DFT results

Crystal & Symmetry & Case & Functional & Remark & Result & experiment \\
\hline
NbPdGa & Fmm2, #42 & - & hybrid DFT (HSE06) & - & calculated band-gap energy 0.0 eV & - \\
Mn3FeNi2 & P4/mmm & +3% biaxial strain in the (110) plane & DFT (r2SCAN) & - & (110) out-of-plane strain 0.632 % & - \\
YInF4 & C2/c, #15 & - & DFT (PBEsol) & - & ΔE_f -3.2 eV/atom & - \\
Sr3Ca3GeO8 & C2/m, #12 & - & r2SCAN+D3(BJ) & - & calculated band-gap energy 2.5 eV & - \\
AlB4N3P2 & Cm & - & SOGGA & - & N(E) within ~0.2 eV of E_F 0.148 states/eV per atom & - \\
MnCo3Ga2 & P2/m, #10 & - & DFT (PBEsol) & - & magnetization M 0.7 μB per atom & - \\
rocksalt lead telluride & Fm-3m, #225 & +3.6% [111] uniaxial strain & SevenNet-0 (machine-learned potential) & - & cell volume per atom 36 Å³/atom & unstrained PbTe (Fm-3m): volume 33.73 Å³/atom (diffraction) \\
In4Ga2P3As3 & P3m1, #156 & P = 3 GPa & DFT (PBEsol) & - & cell volume per atom 24 Å³/atom & - \\
Mg2In3GaO8 & R-3m & on the lattice of Cd2In3GaO8 & DFT (r2SCAN) & - & calculated band-gap energy 2.2 eV & - \\
ZnSiAsP & I212121, #24 & - & MS-B86bl & - & mixing enthalpy with respect to I-42d ZnSiP2 and I-42d ZnSiAs2 9.045 meV per atom & - \\
Mg2LaSi2 & P4/mmm, #123 & - & DFT (r2SCAN) & - & lattice constant a 4.319 Å; c lattice constant 5.821 Å; D_calc 3.727 g/cm³; avg. NN distance r_NN 2.692 Å & - \\
Ti2VSi2 & P4/mbm & +0.5% uniaxial strain along [110] & DFT (r2SCAN) & without LO-TO splitting & highest phonon wavenumber at q = 0 (without LO–TO splitting) 491 cm⁻¹ & - \\
Na2PtSe2 & Cmc21 & - & r2SCAN+D3(BJ) & doubtful: it includes the strain energy of another functional's geometry & ΔE_f -1.0 eV/atom & - \\
CdSiGeO5 & C2/c & - & DFT (LDA) & - & calculated band-gap energy 2.0 eV & - \\
ScSb2 & I4/mcm, #140 & - & DFT (PBEsol) & without LO-TO splitting & highest phonon wavenumber at q = 0 (without LO–TO splitting) 267 cm⁻¹ & - \\
indium monosulfide & Pnnm, #58 & biaxial ε_∥ = +1%, (100) plane & DFT (r2SCAN) & - & lattice constant a 4.608 Å; cell length b 10.76 Å; c lattice constant 4.003 Å; D_calc 4.914 g/cm³; avg. NN distance r_NN 2.529 Å; shortest center-to-vertex distance in the S coordination polyhedron 2.529 Å & InS (orthorhombic, Pnnm): a = 4.451, b = 10.65, c = 3.946 Å (single crystal, 275 K, single-crystal X-ray diffraction, on the paper's own axes); unstrained InS (Pnnm): density 5.18 g/cm³ \\
HgIn2Se2 & R-3m, #166 & - & hybrid DFT (HSE06) & - & cell volume per atom 35 Å³/atom & - \\
Ga2AlP2As & P-3m1 & at 6 GPa & DFT (PBEsol) & - & cell volume per atom 16 Å³/atom & - \\
Nb2Ta & C2/m & +1.5% uniaxial strain along [100], other dimensions held & DFT (r2SCAN) & - & N(E) within ~0.2 eV of E_F 1.419 states/eV per atom; mean magnitude of the group velocity on the Fermi surface 4.730 10⁵ m/s & - \\
GaSiO3 & P-31m & - & PBEsol+D3(BJ) & - & m_h* (harmonic average over directions) 1.064 m0 & - \\
CdHg3S3Se & R3m & - & Stillinger-Weber (force field) & - & softest optical mode frequency at q = 0 (negative if unstable) 38.04 cm⁻¹ & - \\
Ca2BiSb2 & Immm, #71 & biaxial ε_∥ = +1.2%, (100) plane & hybrid DFT (HSE06) & - & cell volume per atom 31 Å³/atom & - \\
BiSbSe2Te & Cm, #8 & - & PET-OMAD-S+D3(BJ) (machine-learned potential) & - & ΔE_f -0.3 eV/atom & - \\
LaNbS4 & I41/a, #88 & - & evGW@r2SCAN & - & calculated band-gap energy 2.9 eV & - \\
ordered LaPdZn0.5Hg0.5Ga2 & C222, #21 & - & r2SCAN+SOC & - & cell volume per atom 20 Å³/atom & - \\
Mg2Pb2SnS5 & R3m & +2.4% uniaxial strain along [0001], other dimensions held & DFT (r2SCAN) & without LO-TO splitting & highest phonon wavenumber at q = 0 (without LO–TO splitting) 320 cm⁻¹ & - \\
Cs4AuIBrCl & P2/m, #10 & - & PET-MAD-S 1.6 (machine-learned potential) & - & cell volume per atom 49 Å³/atom & - \\
ordered Ba2.5Ca0.5GaO & I4/mmm, #139 & - & DFT (PBEsol) & doubtful: the cell and its end members may not have kept one structure & mixing enthalpy with respect to Pm-3m Ca3GaO and Pm-3m Ba3GaO 16.40 meV per atom & - \\
Hf2Ti2P & P-3m1 & - & LAK & - & ΔE_f -0.3 eV/atom & - \\
ordered In0.5Al0.5Sb & P-4m2, #115 & P = 3 GPa & DFT (r2SCAN) & - & calculated direct band gap 1.317 eV & - \\
Ba3La3AlGa2Si3 & C2 & on the lattice of Ca3La3AlGa2Si3 & DFT (r2SCAN) & - & softest optical mode frequency at q = 0 (negative if unstable) 58.36 cm⁻¹ & - \\
PbCdSTe & P3m1, #156 & - & DFT (PBEsol) & doubtful: the cell is unstable against strain in DFT & single-crystal elastic constant C11 53.93 GPa; single-crystal elastic constant C12 26.75 GPa; single-crystal elastic constant C13 19.57 GPa; single-crystal elastic constant C33 50.64 GPa; single-crystal elastic constant C44 -16.46 GPa & - \\